Simulation summary

crystal  space group  method  computed Eg [eV]  experiment
Ti3P-type Ta3Ge  -  GGA-PBEsol  0.00  Ta3Ge (phase not stated): band gap = 0 eV (a metal, no gap)
Bi4Te3S3  R3m  HSE06  0.62  Bi2Te1.5S1.5 (alloy, R-3m): band gap = 0.2 eV (ARPES at 10-80 K)
Ca3Ag2Cl8  R-3m  HSE06  4.77  -
Li2SrSiS4  I-42m  HSE06  3.77  band gap = 3.94 eV (tetragonal)